According to MS0, chalcopyrite AgAlSe2 (I-42d) (+1% uniaxial strain along [001]) has a volume of 24.6 Å³ per atom. Measurements on unstrained AgAlSe2 (I-42d) find a volume of 23.83 Å³/atom (diffraction).
At the PBEsol level, PdAuAl2 (No. 164) shows a volume of 17.2 Å³ per atom.
At the PBEsol level, yttrium hexaboride (YB6) (No. 221) shows a volume of 9.7 Å³ per atom.
According to r2SCAN+rVV10, WMo2Te6 (No. 12) (ε_biax = +2.4% in the (001) plane) has a volume of 26.8 Å³ per atom.
According to PET-OMAD-S (machine-learned potential), IrNiSi4 (No. 166) (uniaxial strain ε = +1.6% along [0001]) has a volume of 14.2 Å³ per atom.
According to optB88-vdW, wolframite-type ferrous tungstate (ε_biax = +1.5% in the (001) plane) has a volume of 11.3 Å³ per atom. Measurements on unstrained FeWO4 (P2/c) find a volume of 11.66 Å³/atom (diffraction).
According to HSE06, In2PdAu3Sn3 (No. 156) has a volume of 23.3 Å³ per atom.
According to PET-OMat-S (machine-learned potential), La2BiTe (Pmmm) has a volume of 35.5 Å³ per atom.